{"formula": "CdHgZn₂Te₂Se₂", "sg": "P2, no. 3", "xc": "MACE-MPA-0+D3(BJ) (machine-learned potential)", "volume [Å³ per atom]": 29}
{"formula": "Hg3ZnS2Se2", "sg": "Cmm2", "xc": "HSE06", "calculated smallest direct gap [eV]": 0.635, "hole mass (harmonic mean over directions) [m_e]": 0.176}
{"formula": "CsNbS₂", "sg": "P-6m2, no. 187", "xc": "MACE-MPA-0+D3(BJ) (machine-learned potential)", "energy of formation [eV per atom]": -1.2}
{"formula": "SiB", "sg": "R3m, no. 160", "xc": "r²SCAN", "density of states within about 0.2 eV of the Fermi level [states/eV per atom]": 0.213, "mean Fermi velocity [10⁵ m/s]": 13.33, "Drude plasma energy (mean over directions) [eV]": 10.30, "Drude plasma energy (in the basal plane) [eV]": 10.48, "Drude plasma energy (along c) [eV]": 9.943, "resistivity times mean free path, ρλ (mean over directions) [10⁻¹⁶ Ω m²]": 6.808}
{"formula": "VCr₂", "sg": "Fd-3m, no. 227", "xc": "HISS", "density of states within about 0.2 eV of the Fermi level [states/eV per atom]": 0.575}
{"formula": "K₂CaMgAs₂", "sg": "P-4m2, no. 115", "xc": "GGA-PBEsol", "bulk modulus [GPa]": 27}
{"formula": "Ge₂Si", "sg": "Imm2, no. 44", "case": "-3% uniaxial strain parallel to [001]", "xc": "GGA-PBEsol", "lattice constant a [Å]": 3.985, "lattice constant b [Å]": 11.94, "lattice constant c [Å]": 5.410, "density [g/cm³]": 4.472, "mean distance to the nearest neighbour [Å]": 2.396, "shortest distance from Ge to its first shell of neighbours [Å]": 2.388}
{"formula": "MgScAu2", "sg": "P63/mmc", "xc": "v2-sregTM", "density of states within about 0.2 eV of the Fermi level [states/eV per atom]": 0.649}
{"formula": "Bi₃S₃Se₂", "sg": "I4/mmm, no. 139", "xc": "rVV10", "remark": "without LO-TO splitting", "top optical phonon [cm⁻¹]": 450}
{"formula": "Pb₃ZnSn₂S₆", "sg": "C2/m, no. 12", "case": "at the lattice parameters of Pb₃CdSn₂S₆", "xc": "GGA-PBEsol", "calculated band gap [eV]": 0.4}
{"formula": "CaPdAlSi₂", "sg": "I-4m2, no. 119", "xc": "HSE06", "density of states within about 0.2 eV of the Fermi level [states/eV per atom]": 0.176}
{"formula": "Li₂NaTaS₄", "sg": "P-42m, no. 111", "case": "+4.5% biaxial strain parallel to (001), zero out-of-plane strain", "xc": "r²SCAN", "remark": "without LO-TO splitting", "top optical phonon [cm⁻¹]": 440}
{"formula": "TiIn", "sg": "P4/mmm", "case": "on the lattice of TiAl", "xc": "GGA-PBEsol", "resistivity from phonons at 300 K (in the basal plane) [μΩ cm]": 8.263, "resistivity from phonons at 300 K (along c) [μΩ cm]": 21.48, "electron-phonon coupling constant λ": 0.210, "electrons' mean free path at 300 K [nm]": 10.99}
{"formula": "HfPd₂Ni", "sg": "I4/mmm, no. 139", "xc": "HISS", "calculated band gap [eV]": 0.0}
{"formula": "InScGaAl2N5", "sg": "Cm", "xc": "PET-OMAD-S (machine-learned potential)", "bulk modulus [GPa]": 166}
{"formula": "SrAl₂SnO₆", "sg": "R-3, no. 148", "xc": "LDA", "hole mass (harmonic mean over directions) [m_e]": 1.984}
{"formula": "CaNiGeSi₂", "sg": "I4mm, no. 107", "xc": "HISS", "bulk modulus [GPa]": 101}
{"formula": "Hf4AgZnN2", "sg": "P-6m2", "xc": "HISS+SOC", "calculated band gap [eV]": 0.0}
{"formula": "Ba2CdWO6", "sg": "I4/m", "xc": "GGA-PBEsol", "mean electron mass [electron masses]": 1.92}
{"formula": "YAsTe", "sg": "P4/nmm, no. 129", "case": "P = 3 GPa", "xc": "GGA-PBEsol", "change in volume [%]": -3.721}
{"formula": "BaLuO₆Br", "sg": "P312, no. 149", "case": "P = 3 GPa", "xc": "r²SCAN", "lattice constant a [Å]": 5.391, "lattice constant c [Å]": 5.409, "density [g/cm³]": 5.956, "mean distance to the nearest neighbour [Å]": 1.929, "shortest distance from O to its first shell of neighbours [Å]": 1.789, "longest distance from O to its first shell of neighbours [Å]": 1.789}
{"formula": "Sc₃As₂S", "sg": "Immm, no. 71", "case": "P = 10 GPa", "xc": "r²SCAN", "lowest optical phonon at the zone centre (negative if imaginary) [cm⁻¹]": 121.9}
{"formula": "GaAl₄N₅", "sg": "R3m, no. 160", "xc": "PET-OMat-S (machine-learned potential)", "remark": "without LO-TO splitting", "top optical phonon [cm⁻¹]": 820}
{"formula": "Co₂Al₂Si", "sg": "P-3m1, no. 164", "case": "+2% uniaxial strain parallel to [0001]", "xc": "r²SCAN+rVV10", "density of states within about 0.2 eV of the Fermi level [states/eV per atom]": 0.586, "energy relative to the unstrained cell [meV/atom]": 4.230, "uniaxial stress, positive in tension [GPa]": 5.319}
{"formula": "LaYPtPd", "sg": "Amm2, no. 38", "xc": "AM05", "energy of formation [eV per atom]": -1.0}
{"formula": "Mg₂AgSb", "sg": "Fm-3m, no. 225", "xc": "GGA-PBEsol", "remark": "without LO-TO splitting", "top optical phonon [cm⁻¹]": 196}
{"formula": "SnPbHgO2Cl2", "sg": "Cm", "xc": "GGA-PBEsol", "remark": "without LO-TO splitting", "top optical phonon [cm⁻¹]": 529}
{"formula": "GaAl3As4", "sg": "Cm", "xc": "DD-RSH-CAM", "calculated band gap [eV]": 1.9, "experiment": "Ga0.25Al0.75As (alloy, F-43m): band gap 2.0 eV (300 K, indirect, Schottky barrier photoresponse)"}
{"formula": "Pd9Ag2Au", "sg": "P-3m1", "xc": "GGA-PBEsol", "bulk modulus [GPa]": 187}
{"formula": "CaMg₂P₂", "sg": "P-3m1, no. 164", "xc": "r²SCAN", "mean electron mass [electron masses]": 0.41}
{"formula": "SiC", "sg": "Imm2, no. 44", "case": "P = 4 GPa", "xc": "WC", "volume [Å³ per atom]": 11, "experiment": "SiC (51-layer polytype, R3m) at ambient pressure: volume 10.34 Å³/atom (diffraction)"}
{"formula": "In₄S₄TeSe", "sg": "Imm2, no. 44", "xc": "LDA", "volume [Å³ per atom]": 29}